- NbO$_6$RuSr$_2$ (space group No. 123): PBEsol a-axis length 5.592 Å, lattice parameter c 3.973 Å, ρ$_{calc}$ 6.218 g/cm³, mean distance to the closest neighbouring atom 2.132 Å, minimum distance from Sr to its nearest neighbors 2.796 Å, distance from Sr to its farthest first-shell neighbor 2.803 Å
- AlNbO$_6$Pb$_2$ (space group No. 25), -0.75% (001) biaxial strain: LDA a-axis length 3.873 Å, cell length b 7.680 Å, lattice parameter c 3.962 Å, ρ$_{calc}$ 8.880 g/cm³, mean distance to the closest neighbouring atom 2.019 Å, minimum distance from Al to its nearest neighbors 1.886 Å
- GeHf$_2$O$_6$ (space group No. 21), +0.5% (100) biaxial strain: PBE a-axis length 5.998 Å, cell length b 10.17 Å, lattice parameter c 6.564 Å, ρ$_{calc}$ 4.358 g/cm³, mean distance to the closest neighbouring atom 1.841 Å, minimum distance from Ge to its nearest neighbors 1.758 Å
- AlBGa$_2$N$_4$ (space group No. 8), P = 4.5 GPa: rVV10 a-axis length 13.11 Å, cell length b 2.936 Å, lattice parameter c 5.252 Å, ρ$_{calc}$ 4.185 g/cm³, mean distance to the closest neighbouring atom 1.685 Å, minimum distance from N to its nearest neighbors 1.424 Å
- AlMgO$_4$Sc (space group No. 160), uniaxial [11-20] strain of -0.8%: PBEsol a-axis length 3.242 Å, lattice parameter c 24.89 Å, ρ$_{calc}$ 3.542 g/cm³, mean distance to the closest neighbouring atom 1.928 Å, minimum distance from Mg to its nearest neighbors 1.947 Å, distance from Mg to its farthest first-shell neighbor 1.978 Å
- rubidium chloride (space group No. 221), +1% (111) biaxial strain: PBE a-axis length 4.013 Å, ρ$_{calc}$ 3.107 g/cm³, mean distance to the closest neighbouring atom 3.429 Å, minimum distance from Cl to its nearest neighbors 3.429 Å, distance from Cl to its farthest first-shell neighbor 3.491 Å, relative change in the (111) interplanar spacing -1.023 %; vs experiment: unstrained RbCl (cubic, Fm-3m): density 2.76 g/cm³ (298 K)
- Be$_5$Sc (space group No. 191), -0.5% (0001) biaxial strain: r²SCAN a-axis length 4.514 Å, lattice parameter c 3.519 Å, ρ$_{calc}$ 2.407 g/cm³, mean distance to the closest neighbouring atom 2.259 Å, minimum distance from Be to its nearest neighbors 2.189 Å, distance from Be to its farthest first-shell neighbor 2.257 Å; vs experiment: unstrained Be5Sc (CaCu5 type, P6/mmm): a = 4.55, c = 3.5 Å; unstrained Be5Sc (P6/mmm): density 2.381 g/cm³ (X-ray density)
- niobium diselenide, two-dimensional structure: PBE a-axis length 3.475 Å, mean distance to the closest neighbouring atom 2.616 Å, separation of the outermost nuclei along the surface normal 3.357 Å
- K2SbNbO6 (space group Pmm2), -1% biaxial strain in the (100) plane: PBEsol a-axis length 3.995 Å, cell length b 7.849 Å, lattice parameter c 3.965 Å, ρ$_{calc}$ 5.194 g/cm³, mean distance to the closest neighbouring atom 2.122 Å, minimum distance from Nb to its nearest neighbors 1.910 Å
- BaPtSi$_3$ (space group No. 107): PBEsol a-axis length 4.383 Å, lattice parameter c 9.977 Å, ρ$_{calc}$ 7.218 g/cm³, mean distance to the closest neighbouring atom 2.623 Å, minimum distance from Si to its nearest neighbors 2.445 Å, distance from Si to its farthest first-shell neighbor 2.597 Å; vs experiment: a = 4.409, c = 10.013 Å (BaNiSn3 type)
- AlAsCo$_2$La$_2$ (space group No. 99): PBE a-axis length 4.215 Å, lattice parameter c 7.118 Å, ρ$_{calc}$ 6.535 g/cm³, mean distance to the closest neighbouring atom 2.631 Å
- BiGa$_2$P (space group No. 160), uniaxial [0001] strain of -1%: PBE a-axis length 4.220 Å, lattice parameter c 20.78 Å, ρ$_{calc}$ 5.898 g/cm³, mean distance to the closest neighbouring atom 2.486 Å, minimum distance from Ga to its nearest neighbors 2.369 Å, distance from Ga to its farthest first-shell neighbor 2.778 Å
- 4H-silicon carbide, uniaxial [11-20] strain of +1%: PBEsol a-axis length 3.086 Å, lattice parameter c 10.09 Å, ρ$_{calc}$ 3.183 g/cm³, mean distance to the closest neighbouring atom 1.889 Å, minimum distance from Si to its nearest neighbors 1.888 Å, distance from Si to its farthest first-shell neighbor 1.899 Å; vs experiment: unstrained SiC (4H, P63mc): a = 3.08 Å (may contain about 1 at% Al, X-ray diffraction); unstrained SiC (mixed 4H and 6H, P63mc): density 3.21 g/cm³ (ceramic, sintered with 1.5 wt% C added, about 0.6 wt% O in powder)
- magnesium metagermanate (space group No. 12), -1.5% (001) biaxial strain: PBEsol a-axis length 10.88 Å, cell length b 2.904 Å, lattice parameter c 6.518 Å, ρ$_{calc}$ 4.828 g/cm³, mean distance to the closest neighbouring atom 1.860 Å, minimum distance from Ge to its nearest neighbors 1.731 Å; vs experiment: unstrained MgGeO3 (ilmenite, R-3): density 4.97 g/cm³
- Si2GeSn (space group P3m1), at 4 GPa: PBE a-axis length 4.030 Å, lattice parameter c 6.677 Å, ρ$_{calc}$ 4.376 g/cm³, mean distance to the closest neighbouring atom 2.409 Å, minimum distance from Si to its nearest neighbors 2.337 Å, distance from Si to its farthest first-shell neighbor 2.521 Å
- Mo$_2$O$_{11}$Ta$_2$ (space group No. 166), P = 2 GPa: PBE+D3(BJ) a-axis length 5.666 Å, lattice parameter c 24.12 Å, ρ$_{calc}$ 5.422 g/cm³, mean distance to the closest neighbouring atom 1.808 Å, minimum distance from O to its nearest neighbors 1.709 Å, distance from O to its farthest first-shell neighbor 1.911 Å; vs experiment: Mo2O11Ta2 (R-3m) at ambient pressure: a = 5.625, c = 25.151 Å (296 K, powder X-ray diffraction)